When In3N2As (space group Imm2) (biaxially strained by +2% in the (001) plane) is calculated with DFT-PBE, the mean density of states in a window of roughly ±0.2 eV centred on E_F is 0.070 states/eV per atom. We ran DFT (LDA) on KYSn2O6 (space group Amm2) (P = 2.5 GPa) and found that its electron effective mass m* is 0.24 mₑ. We ran MACE-MPA-0 (machine-learned potential) on Cu4Zn4AsP3 (space group P-43m) and found that its volume is 15.8 A^3/atom. We ran WC on Nb3ZrN4 (space group Pm-3m) (remark: doubtful) and found that its mean density of states in a window of roughly ±0.2 eV centred on E_F is 0.484 states/eV per atom. When Ba2SnTiO6 (space group P4/mmm) is calculated with DFT-r2SCAN (remark: doubtful), the hole eff. mass (directional harmonic avg.) is 1.457 mₑ. We ran PET-OMAD-S (machine-learned potential) on Ga3SbBi2 (space group P3m1) and found that its min. optical phonon freq. at Γ (imag. as negative) is 24.33 cm^-1. When CuAu-I-type PtMn (under uniaxial strain of +3% in the [001] direction) is calculated with DFT-PBE (remark: doubtful: the run may have ended in a false, metastable or unconverged electronic or spin state), the mean density of states in a window of roughly ±0.4 eV centred on E_F is 0.601 states/eV per atom and the largest atomic spin magnetic moment is 3.369 μ_B. In the lab, unstrained PtMn (P4/mmm) shows an ordered moment of 4.3 μB (for Mn, atomically ordered). When Ge2BiSbS5 (space group Cm) is calculated with PET-OMat-S (machine-learned potential) (remark: without LO-TO splitting), the maximum zone-center phonon frequency (no LO-TO splitting) is 278 cm^-1. We ran PET-OMat-S (machine-learned potential) on Y2SiWO8 (space group I-4) (+1% uniaxial strain along [001]) and found that its volume is 12.0 A^3/atom. We ran PET-MAD-S 1.6 (machine-learned potential) on NaSrP (space group P-62m) (biaxially strained by +0.5% in the (0001) plane) (remark: without LO-TO splitting) and found that its maximum zone-center phonon frequency (no LO-TO splitting) is 252 cm^-1. We ran HSE06@PBE on magnesium sulfate (space group Cmcm) and found that its calculated bandgap energy is 7.83 eV. When HfWO5 (space group Pm) (+2.4% shear strain between [010] and [001]) is calculated with DFT-PBEsol, the calculated bandgap energy is 1.51 eV. We ran DFT-PBEsol on Mg2SnSiO6 (space group Cm) and found that its formation enthalpy is -2.40 eV atom⁻¹. When Fe2As (space group P4/nmm) (spins ferromagnetic) is calculated with DFT-PBE, the total magnetic moment per atom is 1.06 μB/atom. We ran DFT-r2SCAN on Sc5Al3N8 (space group R-3m) (at 8 GPa) and found that its electron effective mass m* is 0.34 mₑ. We ran vdW-DF2 on NiAuSn8 (space group C222) (under uniaxial strain of +1.5% in the [001] direction) and found that its mean density of states in a window of roughly ±0.2 eV centred on E_F is 0.429 states/eV per atom. We ran GLLB-SC on Zn2SSe (space group P-4m2) (biaxially strained by -1.5% in the (110) plane) and found that its electron effective mass m* is 0.15 mₑ. We ran PBE+D3(BJ) on Bi3SbTe6 (space group R3m) (-1% biaxial strain in the (001) plane) and found that its E(ε) − E(0) is 1.447 meV per atom and its avg. in-plane stress (+ = tension) is -0.685 GPa. When La4Zr3O12 (space group R-3) is calculated with DFT-PBEsol, the calculated lowest direct band-gap energy E_dir is 3.938 eV. When rubidium tetrachloroplatinate (space group P4/mmm) is calculated with DFT-PBEsol, the elastic stiffness coefficient c33 is 22.52 GPa, the elastic stiffness coefficient c44 is 7.93 GPa, the Poisson's ratio ν_H in the Hill approximation is 0.253, the aggregate compressional wave velocity V_P is 2.455 km/s, the polycrystalline transverse sound velocity is 1.412 km/s and the Θ_D (elastic) is 147.7 K. When rutile tin dioxide (+1.6% axial strain along [001] at fixed cross-section) is calculated with rigid-ion Morse (force field) (remark: without LO-TO splitting), the maximum zone-center phonon frequency (no LO-TO splitting) is 842 cm^-1. Measurements on unstrained SnO2 (rutile (cassiterite), P42/mnm) find a highest zone-centre phonon of 773 cm⁻¹ (Raman). When NaBaZrBiO6 (space group P4/nmm) (under uniaxial strain of -0.5% in the [110] direction) is calculated with DFT-r2SCAN, the a-axis length is 5.875 angstrom, the lattice constant c is 8.373 angstrom, the density is 6.395 g cm⁻³, the ⟨d_NN⟩ is 2.236 angstrom, the shortest center-to-vertex distance in the O coordination polyhedron is 2.011 angstrom and the maximum first-shell O–neighbour separation r_max is 2.174 angstrom. When LaAl2Ge2 (space group P-3m1) is calculated with DFT-PBE, the a-axis length is 4.329 angstrom, the lattice constant c is 7.016 angstrom, the density is 4.931 g cm⁻³ and the ⟨d_NN⟩ is 2.691 angstrom. As measured, LaAl2Ge2 (P-3m1) has a = 4.297, c = 7.013 Å (powder, X-ray diffraction). When Si11GeN16 (space group P1) (-1% uniaxial strain along [001]) is calculated with DFT-r2SCAN, the maximum first-shell N–neighbour separation r_max is 1.834 angstrom and the average lateral strain is 0.250 %. We ran PET-OMat-S (machine-learned potential) on TiNbPt4Al2 (space group P4/mmm) (remark: without LO-TO splitting) and found that its maximum zone-center phonon frequency (no LO-TO splitting) is 313 cm^-1. When InAlO3 (space group C2/m) (+4.5% axial strain along [001] at fixed cross-section) is calculated with DFT-PBEsol, the E(ε) − E(0) is 19.64 meV per atom and the axial stress under uniaxial loading (tensile positive) is 11.94 GPa. When HfNb3O8 (space group I-42m) is calculated with SevenNet-l3i5 (machine-learned potential) (remark: without LO-TO splitting), the maximum zone-center phonon frequency (no LO-TO splitting) is 625 cm^-1. When lithium calcium germanate (space group I-42m) (biaxially strained by -1.5% in the (001) plane) is calculated with HSE06@PBE, the calculated lowest direct band-gap energy E_dir is 6.262 eV. We ran DFT-r2SCAN on WMo3S3Se5 (space group P3m1) (+1.5% shear, axes [0001] and [1-100]) and found that its calculated lowest direct band-gap energy E_dir is 0.540 eV. When HfGeO4 (space group R-3m) is calculated with MACE-MPA-0 (machine-learned potential), the incompressibility is 219 GPa. Experimentally, HfGeO4 (I41/a) has a bulk modulus of 242 GPa (high-pressure angle-dispersive powder X-ray diffraction). We ran DFT-r2SCAN on InSc2N3 (space group Immm) and found that its calculated bandgap energy is 1.56 eV. We ran r²SCAN+rVV10 on a 2D sheet of CdWMoO6 and found that its E_vac − E_F is 4.74 eV.